{"formula": "chalcopyrite silver gallium disulfide", "sg": "I-42d", "xc": "DFT (PBEsol)", "volume [Å³/atom]": 21.2, "experimental value": "volume 21.30 Å³/atom (diffraction)"}
{"formula": "NaLiTaNbO6", "sg": "R3", "case": "2/2 superlattice", "xc": "DFT (PBE)", "volume [Å³/atom]": 11.7}
{"formula": "ZnCdS2", "sg": "Pmmn", "case": "4 + 4 superlattice", "xc": "PET-MAD-S 1.6 (machine-learned potential)", "volume [Å³/atom]": 18.2}
{"formula": "magnesium germanium diphosphide", "sg": "I-42d", "xc": "DFT (PBE)", "volume [Å³/atom]": 22.8}
{"formula": "Cu3TeSe", "sg": "P4mm", "case": "1 + 1 superlattice", "xc": "DFT (PBE)", "volume [Å³/atom]": 18.3}
{"formula": "Mg3SbAs", "sg": "P2/c", "case": "2 + 2 superlattice", "xc": "DFT (PBEsol)", "volume [Å³/atom]": 23.4}
{"formula": "Ta4MoWCo2", "sg": "P4/nmm", "case": "2/2 superlattice", "xc": "DFT (PBE)", "volume [Å³/atom]": 15.8}
{"formula": "InAl2As2P", "sg": "P3m1", "xc": "GFN1-xTB (tight binding)", "volume [Å³/atom]": 23.0}
{"formula": "In4Ga2Sb3As3", "sg": "P-4m2", "case": "1/1 superlattice", "xc": "DFT (r2SCAN)", "volume [Å³/atom]": 29.8}
{"formula": "caesium tetrafluoroaluminate", "sg": "I-4m2", "xc": "DFT (r2SCAN)", "volume [Å³/atom]": 19.1, "experimental value": "CsAlF4 (P-62m): volume 16.12 Å³/atom (diffraction)"}
{"formula": "CoNiCu2", "sg": "P4mm", "xc": "EAM (force field)", "volume [Å³/atom]": 11.4}
{"formula": "Co2NiIrAl4", "sg": "P4/mmm", "case": "2/2 superlattice", "xc": "PET-OMat-S (machine-learned potential)", "volume [Å³/atom]": 12.3}